Simulation summary

* chalcopyrite SnZnAs2: r²SCAN's bands fitted to HSE06's (with spin-orbit coupling) Eg used (HSE06+SOC) 0.71 eV
* MnCo (Pm-3m): r2SCAN volume per atom 11.5 Å3/atom
* TiCdLi2O4 (1 1 4) surface (I-42m): r2SCAN surface energy γ 1.08 J/m²
* Ta2B (3 2 1) surface (I4/mcm): r2SCAN surface energy γ 3.46 J/m²
* chalcopyrite SnMgSb2: AMSET without the carriers' screening of phonons (r²SCAN's bands fitted to HSE06's, with spin-orbit coupling) S (AMSET, ne = 10¹⁹ cm⁻³, T = 300 K) -113 μV K⁻¹, 1/τ_POP (electrons, pure crystal, 300 K) 4.7 per ps, relative contribution of polar optical phonons to electron scattering in the pure crystal at 300 K 93 %, electrical conductivity at an electron concentration of 10¹⁹ cm⁻³ and 300 K (AMSET) 1003 S/cm
* AgAlO2 (Pna21): HSE06 lattice thermal conductivity (LTC) along the highest-LTC direction, HSE06-BTE, 300 K 2.20 W/m-K
* AlAg9S6 (P1): r2SCAN crystallographic density Dx 6.28 g cm⁻³, ΔE vs. competing phases 1 meV/atom, E_coh per atom 3.27 eV per atom
* BaSe3 (P-421m): Boltzmann equation in r²SCAN r2SCAN BTE coherent share of κ_lat at 300 K 9.12 %, maximum-to-minimum directional phonon thermal conductivity ratio at 300 K from the r²SCAN functional 1.11, smallest principal value of the lattice thermal conductivity tensor at 300 K calculated with the r²SCAN functional 0.96 W/m-K, mean relative phonon linewidth at 300 K (r2SCAN) 3.6 %, average lattice thermal conductivity at 300 K from the Boltzmann transport equation with r2SCAN 1.02 W/m-K [experiment: thermal conductivity = 1.07 W/(m K) (polycrystal, 295 K, total thermal conductivity of a semiconductor)]
* Sn2AgSe3 (10-11) surface (P-3m1): r²SCAN+rVV10 surface energy γ 0.45 J/m²
* L12 ScIr3 (Pm-3m): r2SCAN K0 265 GPa
* Ti3GeO8 (P-43m): HSE06 calculated band gap 3.89 eV
* perovskite AlTi3N, wavelength: 633, thickness: 10: PBEsol, from the optical spectrum Drude plasma frequency 2.04 eV